DFT results

PBEsol+D3 predicts that sodium indate (P4mm) (remark: doubtful) has an electronic DOS in a window of about ±0.2 eV centered on the Fermi energy of 0.137 states/eV per atom. LDA predicts that SnGe (Pmma) (under an applied pressure of 6 GPa) (remark: doubtful) has an electronic DOS in a window of about ±0.2 eV centered on the Fermi energy of 0.064 states/eV per atom. MS2 predicts that Ni3AgCu2Ge2 (Pmm2) has an electronic DOS in a window of about ±0.2 eV centered on the Fermi energy of 0.679 states/eV per atom. GGA-PBE predicts that VMoZn6 (P4/mmm) ((100)-plane biaxial strain: +2.4%, cell clamped out of plane) has an electronic DOS in a window of about ±0.2 eV centered on the Fermi energy of 0.332 states/eV per atom. GGA-PBE gives LaPd5 (P6/mmm) an electronic DOS in a window of about ±0.2 eV centered on the Fermi energy of 0.850 states/eV per atom. PBEsol+SOC predicts that rock-salt indium arsenide (Fm-3m) (biaxially strained by +1.6% in the (111) plane) has an electronic DOS in a window of about ±0.2 eV centered on the Fermi energy of 0.570 states/eV per atom and an average Fermi velocity of 8.131 10⁵ m/s. GGA-PBE predicts that B2 cobalt aluminide (Pm-3m) (under an applied pressure of 5 GPa) has an electronic DOS in a window of about ±0.2 eV centered on the Fermi energy of 0.423 states/eV per atom and an average Fermi velocity of 3.184 10⁵ m/s. LDA predicts that TaWCN (P3m1) has an electronic DOS in a window of about ±0.2 eV centered on the Fermi energy of 0.102 states/eV per atom. GGA-PBEsol gives W3MoIr2Cu2 (Pm) (biaxially strained by -1.5% in the (010) plane) an electronic DOS in a window of about ±0.2 eV centered on the Fermi energy of 0.688 states/eV per atom, a ΔE vs. the undeformed cell of 12.44 meV/atom and a mean in-plane stress (negative in compression) of -9.456 GPa. optB88-vdW predicts that fcc rhodium has an electronic DOS in a window of about ±0.2 eV centered on the Fermi energy of 1.365 states/eV per atom, an average Fermi velocity of 5.901 10⁵ m/s, an arithmetic mean of the Voigt and Reuss shear moduli of 149.6 GPa, a VRH Young's modulus of 376.1 GPa, a C11 of 408.5 GPa and a C12 of 182.3 GPa. In the lab, Rh (Fm-3m) shows a shear modulus of 153 GPa, a Young's modulus of 373 GPa (fcc), a C11 of 412.6 GPa (single crystal, 300 K) and a C12 of 194 GPa (fcc, 300 K). revTPSS gives CuAl3 (P4/mmm) an electronic DOS in a window of about ±0.2 eV centered on the Fermi energy of 0.296 states/eV per atom and an average Fermi velocity of 11.03 10⁵ m/s. r²SCAN+rVV10 predicts that Rh2Pt (R32) has an electronic DOS in a window of about ±0.2 eV centered on the Fermi energy of 1.917 states/eV per atom. GGA-PBEsol predicts that Ni3Pd3Sb2 (I-4m2) (remark: doubtful) has an electronic DOS in a window of about ±0.2 eV centered on the Fermi energy of 0.530 states/eV per atom. r²SCAN gives HfTi3CN3 (Amm2) (cell parameters taken from HfZr3CN3) an electronic DOS in a window of about ±0.2 eV centered on the Fermi energy of 0.448 states/eV per atom. GGA-PBEsol predicts that LiLaZn4Ge4 (P4mm) (+1.5% uniaxial strain along [110]) has an electronic DOS in a window of about ±0.2 eV centered on the Fermi energy of 0.192 states/eV per atom, a ΔE vs. the undeformed cell of 0.313 meV/atom and an axial stress under uniaxial loading (tensile positive) of 0.852 GPa. GGA-PBE predicts that Zr3N2 (R-3c) has an electronic DOS in a window of about ±0.2 eV centered on the Fermi energy of 0.421 states/eV per atom. WC gives L10 TiGa (P4/mmm) an electronic DOS in a window of about ±0.2 eV centered on the Fermi energy of 0.715 states/eV per atom, an average Fermi velocity of 4.154 10⁵ m/s, an arithmetic mean of the Voigt and Reuss shear moduli of 72.80 GPa, a VRH Young's modulus of 182.6 GPa, a C11 of 209.8 GPa and a C12 of 66.37 GPa. GGA-PBEsol predicts that PdIn (Pm-3m) has an electronic DOS in a window of about ±0.2 eV centered on the Fermi energy of 0.351 states/eV per atom. LDA gives TiVGeSi3 (C2) (ε_[100] = -3.6%, uniaxial) an electronic DOS in a window of about ±0.2 eV centered on the Fermi energy of 0.386 states/eV per atom. GGA-PBEsol gives MnSnSe3 (R3) (ε_[0001] = -2%, uniaxial) an electronic DOS in a window of about ±0.2 eV centered on the Fermi energy of 0.407 states/eV per atom, an electron spin polarization in an energy window around E_F of 12.68 % and a highest spin moment of any atom of 3.828 μB. r²SCAN predicts that famatinite Cu3SbS4 (I-42m) (-1% biaxial strain in the (001) plane) has an electronic DOS in a window of about ±0.2 eV centered on the Fermi energy of 0.132 states/eV per atom, a ΔE vs. the undeformed cell of 1.047 meV/atom and a mean in-plane stress (negative in compression) of -0.832 GPa. GGA-PBE predicts that a sheet of Sn3WS4Se4 has an electronic DOS in a window of about ±0.2 eV centered on the Fermi energy of 0.316 states/eV per atom. GGA-PBEsol predicts that BiSi3 (Im-3m) (biaxially strained by -1% in the (001) plane) has an electronic DOS in a window of about ±0.2 eV centered on the Fermi energy of 0.533 states/eV per atom, a ΔE vs. the undeformed cell of 2.853 meV/atom and a mean in-plane stress (negative in compression) of -2.292 GPa. GGA-PBEsol predicts that LuNbSe6 (Pm) has an electronic DOS in a window of about ±0.2 eV centered on the Fermi energy of 0.252 states/eV per atom.